Calculated properties

formula & symmetry & case & measured & theory & remark & result \\
\hline
BaSrIrNiO6 & F-43m & - & - & rMGGAC & - & maximum spin magnetic moment on a single atom 1.778 μ_B \\
SrAgZn2Si2 & P-3m1 & - & - & DFT (PBEsol) & doubtful: the cell is unstable against strain in DFT & C11 139.9 GPa; C12 73.27 GPa; C13 39.27 GPa; C33 78.78 GPa; C44 2.34 GPa \\
CdZn2HgSTe3 & Amm2 & - & - & r2SCAN meta-GGA & - & electron effective mass 0.10 mₑ \\
LaScPtSi2 & I-4m2 & - & - & DFT (PBEsol) & - & C33 188.4 GPa; C44 65.97 GPa; orientationally averaged unscreened plasma frequency 2.192 eV; intraband plasma energy for polarisation parallel to the basal plane 2.231 eV; c-axis Drude plasma frequency 2.111 eV; mean ρ_0 × λ over crystal directions 39.87 10⁻¹⁶ Ω m² \\
MgScInZn & Pmmm & - & - & HSE12s & - & density of states N(E) averaged over approximately E_F ± 0.2 eV 0.366 states/eV per atom; average v_F 8.088 10⁵ m/s \\
ScInAl2N4 & P-4m2 & - & - & rSCAN & doubtful: it includes the strain energy of another functional's geometry & formation energy -1.21 eV/atom \\
Ti2TaW5 & C2/m & - & - & HSE06 hybrid DFT & - & lowest zone-center optical phonon frequency (negative if imaginary) 132.8 cm^-1 \\
CuO & F-43m & +1.2% uniaxial strain along [110] & - & MACE-MPA-0 (machine-learned potential) & - & E(ε) − E(0) 0.051 meV atom⁻¹; uniaxial stress (+ tensile, − compressive) 0.039 GPa \\
AgCuZnSiSe4 & I-4 & -0.5% biaxial strain in the (100) plane & - & r2SCAN meta-GGA & without LO-TO splitting & highest optical phonon frequency at Γ 400 cm^-1 \\
La2Br4ICl & Amm2 & - & - & DFT (PBEsol) & - & V/N 32.2 A^3/atom \\
AlB2-type TiB2 & P6/mmm & - & - & PBEsol+DMFT & - & largest persistent d-electron local moment in the paramagnet 0.060 μ_B; largest equal-time local magnetic moment of any d shell 1.552 μ_B; quasiparticle mass enhancement 1/Z 1.084 \\
Cu2Ag2Al & I4/mmm & - & - & DFT (PBEsol) & - & c-axis resistivity–mean free path product 12.59 10⁻¹⁶ Ω m² \\
RhAlCu4 & P4/mmm & - & - & DFT (PBEsol) & - & C33 199.3 GPa; C44 119.5 GPa; orientationally averaged unscreened plasma frequency 5.268 eV; intraband plasma energy for polarisation parallel to the basal plane 5.529 eV; c-axis Drude plasma frequency 4.703 eV; mean ρ_0 × λ over crystal directions 10.13 10⁻¹⁶ Ω m² \\
Nb2Fe3Co & R-3m & - & - & r2SCAN meta-GGA & doubtful & lowest zone-center optical phonon frequency (negative if imaginary) 165.6 cm^-1 \\
Y2O3 & R-3c & - & Y2O3 (cubic, Ia-3): formation enthalpy -1905 kJ/mol (298 K) & DFT-LDA & - & formation energy -3.92 eV/atom \\
PdSb2 & Pnnm & -2.4% uniaxial strain along [010] & unstrained PdSb2 (Pa-3): volume 22.45 Å³/atom (diffraction) & r2SCAN meta-GGA & - & V/N 23.7 A^3/atom \\